PBE+U predicts that tetragonal Mn2Ba3O5F2 in I4/mmm, no. 139 has a volume per atom of 15.4 A^3/atom.
DFT (PBEsol) gives KNa2AuO2 in I4mm a volume per atom of 18.2 A^3/atom. When KNa2AuO2 (Pnnm) is measured, the volume is 18.71 Å³/atom (diffraction).
DFT (PBEsol) predicts that Mg5S4Se in Cm has a volume per atom of 23.2 A^3/atom.
r2SCAN meta-GGA gives monoclinic TaSiC2 in Pm, no. 6 (-2.25% uniaxial strain along [001]) a volume per atom of 12.2 A^3/atom.
DFT-LDA predicts that ζ′-SnAu5 (-3% uniaxial strain along [1-100]) has a volume per atom of 17.3 A^3/atom. In experiments on unstrained SnAu5 (R32), the volume is 17.88 Å³/atom (diffraction).
PW91 gives titanium nitride (TiN) (+1% uniaxial strain along [001]) a volume per atom of 9.7 A^3/atom. In experiments on unstrained TiN (Fm-3m), the volume is 9.51 Å³/atom (diffraction).
DFT (PBEsol) predicts that rhombohedral silver tantalate in R3c, no. 161 has a volume per atom of 12.0 A^3/atom. Experiment gives AgTaO3 (R3c) a volume of 12.10 Å³/atom (diffraction).
MACE-MPA-0 (machine-learned potential) gives TaNbP2 in Imm2 (-1% uniaxial strain along [010]) a volume per atom of 15.4 A^3/atom.